[DFT-r2SCAN] YNbO4 (P21): computed smallest direct gap = 3.530 eV; vs experimental value: YNbO4 (monoclinic fergusonite, C2/c): band gap = 4.55 eV (powder, UV-vis diffuse reflectance)
[DFT (LDA)] MgSiO3 (Pbcn), -4.5% biaxial strain in the (010) plane: computed smallest direct gap = 4.848 eV; vs experimental value: unstrained MgSiO3 (enstatite, Pbca): band gap = 8.8 eV (300 K, normal-incidence specular reflectance)
[B3LYP] ZrTi3O8 (P1): computed smallest direct gap = 4.412 eV
[DFT-r2SCAN] K2PdCl4 (P4/mmm), +2.4% biaxial strain in the (100) plane: computed smallest direct gap = 1.812 eV; vs experimental value: unstrained K2PdCl4 (P4/mmm): optical gap = 1.83 eV (single crystal, 8 K, optical absorption)
[HSE06@PBE] Sn5Ge3O8 (Cm), at 1 GPa: computed smallest direct gap = 2.387 eV
[GW (G0W0 from PBEsol)] TiO2 (P21/c), on the lattice of HfO2: computed smallest direct gap = 4.226 eV; vs experimental value: unstrained TiO2 (anatase, I41/amd): smallest direct gap = 3.5 eV
[rev-vdW-DF2] α-HScO2 (Pnma): computed smallest direct gap = 4.616 eV
[PBE0@PBE] YTaO4 (P-4m2): computed smallest direct gap = 5.348 eV; vs experimental value: YTaO4 (C2/c): band gap = 5.0 eV (transmittance)
[GFN1-xTB (tight binding)] C (Fd-3m): computed smallest direct gap = 6.040 eV; vs experimental value: smallest direct gap = 7.5 eV (diamond, approximate)
[DFT-PBE] monoclinic HfO2 (P21/c): computed smallest direct gap = 4.227 eV; vs experimental value: smallest direct gap = 5.61 eV (monoclinic, powder, 300 K, diffuse reflectance)
[r2SCAN0] Ga5InN6 (P3m1): computed smallest direct gap = 2.758 eV
[HSE06@PBE] Ta2O5 (I4/mmm), at 6 GPa: computed smallest direct gap = 3.560 eV; vs experimental value: Ta2O5 (Amm2) at ambient pressure: band gap = 4.0 eV (powder, diffuse reflectance)